ilmenite magnesium metastannate
functional: HSE06@PBE
calculated energy band gap: 4.41 eV
experiment: MgSnO3 (phase not stated): optical gap 3.38 eV (film, direct allowed, spray-deposited from 1:1 Mg:Sn solution, annealed at 500 C, Tauc plot)

Mg$_6$STe$_5$ [No. 8]
functional: PBE
calculated min. direct gap: 1.993 eV

Ca$_2$AsH [No. 187], at 6 GPa
functional: HSE06@PBE
calculated min. direct gap: 2.599 eV

K$_3$BiCl$_6$ [No. 225]
functional: PBEsol
formation energy from the elements: -1.55 eV atom⁻¹

Cs$_2$TlGaF$_6$ [No. 225]
functional: PBE+D3(BJ)
atomic volume: 19.8 Å³/atom

InGaO$_3$ [No. 8], -3% biaxial strain in the (100) plane
functional: PBE
atomic volume: 12.4 Å³/atom
experiment: unstrained InGaO3 (P63/mmc): volume 11.42 Å³/atom (diffraction)

In$_2$Ga$_2$SSe$_3$ [No. 156], +0.5% uniaxial strain along [1-100]
functional: r²SCAN+D4
strain-induced change in total energy: 0.152 meV/atom
uniaxial stress σ (positive in tension): 0.370 GPa

CoAuCu2Sn4 [P2/m]
functional: MACE-MPA-0 (machine-learned potential)
lowest optical phonon frequency at Γ (imaginary shown as negative): 45.70 1/cm

Al$_4$SeS$_3$ [No. 6]
functional: HSE06@PBE
calculated min. direct gap: 2.649 eV

TaNbP$_2$ [No. 44], -2.4% biaxial strain in the (010) plane
functional: PBE
strain-induced change in total energy: 19.01 meV/atom
average in-plane stress (tensile positive): -7.866 GPa

LaLuAl2O6 [Fm-3m]
functional: r2SCAN
remark: doubtful: it includes the strain energy of another functional's geometry
formation energy from the elements: -3.56 eV atom⁻¹

ZrSiC$_2$ [No. 156]
functional: PBEsol
atomic volume: 13.2 Å³/atom

InGaAsSb [No. 25]
functional: RPBE
atomic volume: 31.4 Å³/atom

In$_3$Ga$_2$N$_3$As$_2$ [No. 44]
functional: PBEsol
atomic volume: 17.8 Å³/atom

ScInAlN$_3$ [No. 156], -0.5% biaxial strain in the (0001) plane
functional: PBEsol
atomic volume: 10.6 Å³/atom

wurtzite AlP [P63mc]
functional: PBE0@PBE
calculated energy band gap: 3.33 eV
experiment: AlP (zinc blende, F-43m): band gap 2.43 eV (298 K)